Simulation summary

DFT (PBEsol) predicts that rubidium aluminate (RbAlO₂) (space group #122) has a volume of 15 Å³/atom. In experiments on RbAlO2 (Fd-3m), the volume is 15.47 Å³/atom (diffraction).
SevenNet-l3i5 (machine-learned potential) gives TiCo₂Ga (space group #225) (+3% biaxial strain in the (001) plane) a frequency of the lowest Γ-point optical mode (negative values denote imaginary frequencies) of 130.4 cm-1.
PET-OMat-S+D3(BJ) (machine-learned potential) gives ScCuSSe (space group P3m1) a G_H of 25.76 GPa, an E_VRH of 70.39 GPa, a c11 of 137.9 GPa, a c12 of 66.27 GPa, a c13 of 62.28 GPa and a c33 of 134.0 GPa.
DFT (LDA) gives NaZn2AlS4 (space group I-42m) (remark: doubtful: it includes the strain energy of another functional's geometry) a ΔE_f of -1.0 eV/atom.
HISS gives RbLiTeF₆ (space group #149) a theoretical band gap of 5.6 eV.
DFT (PBEsol) predicts that Li₂InGaSe₄ (space group #82) has a volume of 24 Å³/atom.
DFT (r2SCAN) predicts that RaPdBr₆ (space group #166) (remark: without LO-TO splitting) has a highest Γ-point phonon frequency of 235 cm-1.
DFT (PBEsol) gives CdInAlSe3Te (space group P1) (+3.6% uniaxial strain along [100]) a frequency of the lowest Γ-point optical mode (negative values denote imaginary frequencies) of 53.61 cm-1.
DFT (PBEsol) predicts that Li2YBiTe4 (space group P2/m) has a volume of 28 Å³/atom.
DFT (r2SCAN) gives Au3Cu (space group Pm-3m) an a-axis length of 4.011 angstrom, a ρ of 16.84 g/cm^3, a mean nearest-neighbour distance of 2.836 angstrom, a minimum first-shell distance around Au of 2.836 angstrom and a maximum distance from Au to its first-shell neighbors of 2.836 angstrom. As measured, it has a = 3.98 Å (cubic, ordered).
DFT (PBEsol) gives Hf₄N (space group #221) (-1.5% uniaxial strain along [001]) a DOS within ~0.2 eV of E_F of 0.845 states/eV per atom, an energy difference ΔE with respect to the unstrained lattice of 2.452 meV atom⁻¹ and a uniaxial stress σ (positive in tension) of -3.051 GPa.
BLYP predicts that CaMg2N2 (space group P-3m1) (-1.5% uniaxial strain along [0001]) has a theoretical E_g (direct) of 2.227 eV. When unstrained CaMg2N2 (P-3m1) is measured, the band gap is 3.25 eV (powder, optical reflectance).
RPA@r²SCAN predicts that Cu5AuGa2 (space group I4/mmm) (remark: doubtful: the cell and its end members may not have kept one structure) has an alloy formation enthalpy from the Pm3̄m parent compounds Cu₃Ga and Au₃Ga of 19.43 meV atom⁻¹.
r²SCAN+D3(BJ) gives LaZr₃ (space group #25) a DOS within ~0.2 eV of E_F of 1.161 states/eV per atom and a mean carrier speed at the Fermi energy of 2.918 10⁵ m/s.
DFT (PBEsol) predicts that Cs4ZnP2 (space group R-3m) (+0.8% biaxial strain in the (0001) plane) has a frequency of the lowest Γ-point optical mode (negative values denote imaginary frequencies) of 31.54 cm-1.
HISS gives Ca₂RhNiZn (space group #44) (at 9 GPa) a volume of 18 Å³/atom.
hybrid DFT (HSE06) predicts that manganese(II) antimonate (MnSb₂O₆) (space group #162) has a largest on-site spin moment of 4.552 μB. Experiment gives MnSb2O6 (P321) an ordered moment of 4.6 μB (for Mn, at 2.6 K, by neutron diffraction, on a powder).
hybrid DFT (HSE06) predicts that HfNbC2 (space group P-6m2) has a volume of 14 Å³/atom.
DFT (r2SCAN) gives MoWV₄ (space group #216) a frequency of the lowest Γ-point optical mode (negative values denote imaginary frequencies) of 164.4 cm-1.
TM predicts that HfPdCu (space group #129) has a volume of 16 Å³/atom.
DFT (PBEsol) gives MgZrIrTl (space group #216) a ΔE_f of -0.3 eV/atom.
r²SCAN+SOC predicts that SrLiSb (space group #187) has a directionally averaged hole effective mass (harmonic mean) of 0.390 m₀.
hybrid DFT (HSE06) gives Ba₂AuP (space group #225) (+1.5% biaxial strain in the (111) plane, other dimensions held) a theoretical E_g (direct) of 1.320 eV.
SevenNet-0 (machine-learned potential) gives Ca₂AuCuP₂ (space group #187) a volume of 20 Å³/atom.
PET-MAD-S 1.6 (machine-learned potential) predicts that ZnAt₂ (space group #122) has a bulk modulus B of 13 GPa.
HSE12s predicts that LaCoSi₂ (space group #63) has a DOS within ~0.2 eV of E_F of 0.223 states/eV per atom, a spin polarization P close to the Fermi level of -9.61 % and a largest on-site spin moment of 1.970 μB.
DFT (r2SCAN) predicts that Na2PtO2 (space group P-3m1) has a frequency of the lowest Γ-point optical mode (negative values denote imaginary frequencies) of 125.3 cm-1.
hybrid DFT (HSE06) predicts that ScAlN₂ (space group #12) (+1% uniaxial strain along [100]) has a theoretical band gap of 1.9 eV.
DFT (r2SCAN) gives Ti6In2O (space group P-3m1) a frequency of the lowest Γ-point optical mode (negative values denote imaginary frequencies) of 97.17 cm-1.
LDA+SOC gives Heusler Co₂MnGa (space group #225) (+1.6% uniaxial strain along [110]) a DOS within ~0.2 eV of E_F of 0.603 states/eV per atom, a largest on-site spin moment of 2.599 μB and a magnitude of the largest atomic orbital magnetic moment of 0.018 μB. Measurements on unstrained Co2MnGa (L21, Fm-3m) find an ordered moment of 3 μB (for Mn).
rev-vdW-DF2 gives ZrSnPtS₄Se₂ (space group #8) a bulk modulus B of 33 GPa.
DFT (r2SCAN) predicts that orthorhombic vanadia (space group #59) (-1% biaxial strain in the (001) plane) has a frequency of the lowest Γ-point optical mode (negative values denote imaginary frequencies) of 66.17 cm-1, a direction-averaged optical dielectric constant of 4.890 and a polarization-averaged long-wavelength refractive index of 2.211. In experiments on unstrained V2O5 (Pmmn), the electronic permittivity is 4 and the refractive index is 2.42.